Simulation summary

Calculations on K2HgO2 (No. 139) with DFT-PBEsol yield a volume of 21 Å^3/atom. When it is measured, the volume is 21.47 Å³/atom (diffraction).
Calculations on zinc blende ZnS (No. 216) (-0.8% [111] uniaxial strain) with PW91 yield a volume of 20 Å^3/atom. As measured, unstrained ZnS (F-43m) has a volume of 19.78 Å³/atom (diffraction).
With PET-OMat-S (machine-learned potential), we obtain for B2 MgAu (No. 221) (-1.6% [001] uniaxial strain) a volume of 18 Å^3/atom. Measurements on unstrained MgAu (Pm-3m) find a volume of 17.48 Å³/atom (diffraction).
With DFT-PBEsol, we obtain for β1-Ni3Si (+1.6% [111] uniaxial strain) a volume of 10 Å^3/atom.
Calculations on CaAl2Si2-type BaCd2As2 with PET-OMAD-S (machine-learned potential) yield a volume of 27 Å^3/atom.
With DFT-r2SCAN, we obtain for CsCl-type CuSc a volume of 17 Å^3/atom. When it is measured, the volume is 17.26 Å³/atom (diffraction).
Calculations on NiCu3 (P-6m2) with RPBE yield a volume of 12 Å^3/atom.
Calculations on ordered ZnSe0.5Te0.5 (No. 115) (+1% [001] uniaxial strain) with Stillinger-Weber (force field) yield a volume of 26 Å^3/atom.